Simulation summary

Q: What does r²SCAN give for Pt11ZnGe24 [P2/m]?
A: The bulk modulus B0 is 118 GPa.

Task: estimate the r²SCAN result for a (1 2 0)-oriented surface of orthorhombic Fe5Co [Cmmm].
Answer: surface energy σ 2.67 J m-2

Task: estimate the r²SCAN result for CdZnO2 [R-3m].
Answer: E_f -1.18 eV/atom

Q: What does r²SCAN give for cubic DyTl [Pm-3m]?
A: The shear modulus is 19 GPa and the E-modulus is 52 GPa.

Q: What does DD-r2SCANH with spin-orbit coupling give for MoSBr [F-43m]?
A: The computed bandgap energy is 1.91 eV.

Q: What does r²SCAN give for orthorhombic CrCoP [Pnma]?
A: The E_f is -0.56 eV/atom.

Q: What does r2SCAN+rVV10 give for rhombohedral TbBiSe3 [R3m]?
A: The mean atomic volume is 28.6 Å³/atom.

Q: What does r2SCAN+rVV10 give for a (1 1 0)-oriented surface of tetragonal Rb3Br2Cl [P4/mmm]?
A: The depth of the valence band maximum below the vacuum level in semilocal DFT is 5.69 eV and the electron affinity χ from a semilocal functional is 0.71 eV.

Q: What does r2SCAN+rVV10 give for Bi2Sn3Se6 [R-3m]?
A: The mean atomic volume is 27.9 Å³/atom.

Q: What does r²SCAN give for tetragonal NdRuAsO [P4/nmm]?
A: The shear modulus is 52 GPa and the E-modulus is 134 GPa.

Q: What does r²SCAN give for orthorhombic Sr3Hg2Sn3 [Cmcm]?
A: The magnetic moment is 0.00 μB/atom.

Q: What does r2SCAN+rVV10 give for the O_i defect in trigonal HgBiAs [P3m1]?
A: The O binding energy (one added atom) is 1.18 eV, the ΔV on adding one O atom is 17.0 Å^3 and the total magnetic moment of the cell with one extra O atom relative to the pristine cell is 0.00 Bohr magnetons.

Q: What does r²SCAN give for B in dilute solid solution in orthorhombic Hf4GaN2 [Cmcm]?
A: The enthalpy of solution of B substituting for N is -1.35 eV, the ΔH_sol(B on N site) at saturation is 0.11 eV and the volume change per B atom substituting for N is 6.0 Å^3.

Task: estimate the r²SCAN result for orthorhombic Tc2FeGe3 [Cmmm].
Answer: mean atomic volume 16.5 Å³/atom

Q: What does r²SCAN give for monoclinic Mg16Cr7PN24 [Pm]?
A: The E_f is -0.89 eV/atom.

Task: estimate the HSE06 result for PtGeTe [P213].
Answer: computed lowest direct bandgap 0.87 eV

Q: What does r2SCAN+rVV10 give for orthorhombic Na5TlF8 [Immm]?
A: The mean atomic volume is 14.5 Å³/atom.

Q: What does r2SCAN+rVV10 give for tetragonal Cu2BeSnTe4 [I-4]?
A: The magnetic moment is 0.00 μB/atom.

Task: estimate the r²SCAN result for orthorhombic Ca2Pt4AlSi3 [C222] (treated as non-magnetic).
Answer: crystal density 9.19 g cm⁻³, cohesive energy of the solid 5.50 eV/atom and density of states at the Fermi level 0.46 per eV per atom

Task: estimate the PBEsol result for orthorhombic Mo16Ni31Ir [Fmm2].
Answer: bulk modulus B0 264 GPa

Q: What does r²SCAN give for monoclinic SrLaPtAs2 [C2/m]?
A: The magnetic moment is 0.00 μB/atom.

As measured, NiFe2O4 (Fd-3m) has a bulk modulus of 198.2 GPa (single crystal, from measured single-crystal elastic constants).
Q: What does r2SCAN+rVV10 give for inverse spinel nickel ferrite [Imma]?
A: The bulk modulus B0 is 204 GPa.

Task: estimate the r²SCAN result for PdCdSb [F-43m].
Answer: crystal density 8.60 g cm⁻³, energy relative to competing phases -30 meV atom⁻¹, cohesive energy of the solid 2.94 eV/atom and density of states at the Fermi level 0.34 per eV per atom

Measurements on CaGeO3 (P-1) find a formation enthalpy of -1280 kJ/mol, or -2.66 eV/atom (298 K, thermochemical tables).
Task: estimate the r²SCAN result for calcium metagermanate garnet.
Answer: E_f -2.54 eV/atom

Task: estimate the r2SCAN+rVV10 result for tetragonal CdZnTe2 [P-4m2].
Answer: E_f -0.51 eV/atom

Q: What does HSE06 give for NaAgIn2Se4 [I-4]?
A: The computed bandgap energy is 1.61 eV.

Q: What does r²SCAN give for a (10-10)-oriented surface of Zr2InN MAX phase (slab: large)?
A: The E_ads(H) from r2SCAN is -0.727 eV.

Task: estimate the r2SCAN+U result for GdNi7O12 [Im-3].
Answer: E_f -1.30 eV/atom

Task: estimate the r²SCAN result for orthorhombic SrZr3O [Cmcm] (remark: the magnetic order is undecided).
Answer: largest site-resolved magnetic moment 0.04 Bohr magnetons, saturation magnetization 0.02 T and spin polarization ratio at the Fermi energy (absolute value) 24 %

Task: estimate the r²SCAN result for HoMn6Ge6 [P6/mmm].
Answer: crystal density 8.20 g cm⁻³, energy relative to competing phases 23 meV atom⁻¹ and density of states at the Fermi level 0.25 per eV per atom

Task: estimate the r²SCAN result for La4H [P-43m] (no spin).
Answer: E_f -0.13 eV/atom

Task: estimate the r²SCAN result for a (0 1 0)-oriented surface of orthorhombic Lu7Ni2Te2 [Imm2].
Answer: surface energy σ 0.92 J m-2